MoReS3Se in Pm was studied in rVV10, where its bulk modulus equals 50 GPa. Within PET-OMat-S (machine-learned potential), A15 Nb3Si in Pm-3n is found to have a shear modulus (Hill average) of 58.12 GPa, a Young's modulus (Hill average) of 156.8 GPa, an elastic constant C11 of 236.0 GPa, an elastic constant C12 of 141.7 GPa, an elastic constant C44 of 66.84 GPa and a Poisson's ratio (Hill average) of 0.349. Within DFT-PBEsol, Co replacing Ga in luzonite-type Ga0.75In0.25P (1 in 12) (remark: doubtful) is found to have a substitution energy of 1.65 eV. Within vdW-DF, AlInO3 in Imma is found to have an energy of formation of -2.34 eV per atom. Within DFT-PBEsol, 2H-LiNbS2 is found to have a lattice constant a of 3.330 Å, a lattice constant c of 12.85 Å, a density of 4.412 g/cm³, a mean distance to the nearest neighbour of 2.491 Å and a shortest distance between two atoms of 2.477 Å. Experiment gives LiNbS2 (P63/mmc) a = 3.331, c = 12.9 Å (diffraction). Si replacing Al in AlO4ScZn in R3m (1 in 4) was studied in DFT (r2SCAN), where its substitution energy equals 3.66 eV. Within DFT (r2SCAN), a (100) slab of CoGeIrSi in P2_1 (18.4 Å film) is found to have a work function of 4.60 eV. Within DFT-PBEsol, a (100) slab of Ni2S2Tl in I4/mmm (3.7 Å film) is found to have a work function of 4.69 eV.